r²SCAN predicts that Ba$_2$NaKB$_{12}$Se$_2$ (space group C222$_1$, no. 20) has a volume of 15.0 Å³ per atom. r2SCAN+rVV10 predicts that Al$_4$RbSb$_3$Te$_2$ (space group P-4m2, no. 115) has a volume of 31.3 Å³ per atom. r2SCAN+rVV10 gives In$_2$Se$_3$ (space group R-3c, no. 167) a volume of 25.5 Å³ per atom. As measured, In2Se3 (R-3m) has a volume of 27.85 Å³/atom (diffraction). r2SCAN+rVV10 gives SiTe$_2$ (space group P2$_1$/c, no. 14) a volume of 35.9 Å³ per atom. HSE06 gives TaHf$_4$ScO$_{12}$ (space group P2$_1$2$_1$2, no. 18) a volume of 12.1 Å³ per atom. r²SCAN gives La$_3$Ca$_2$Ge$_3$ (space group P6$_3$/mcm, no. 193) a volume of 29.4 Å³ per atom. r²SCAN gives CaSO$_4$ (space group Cmcm, no. 63) a volume of 13.8 Å³ per atom. When it is measured, the volume is 12.71 Å³/atom (diffraction). r2SCAN+rVV10 predicts that NaBi4S7 (space group R-3m) has a volume of 25.3 Å³ per atom. r²SCAN predicts that Gd2AlO3N (space group I4mm) has a volume of 11.7 Å³ per atom. r2SCAN+rVV10 gives Mo$_2$W$_2$Mg$_3$N$_8$H$_2$ (space group P-3m1, no. 164) a volume of 9.1 Å³ per atom. r²SCAN predicts that MgCdAs4 (space group Pc) has a volume of 27.2 Å³ per atom. r2SCAN+rVV10 gives CuRhSr$_2$ (space group R3m, no. 160) a volume of 30.6 Å³ per atom.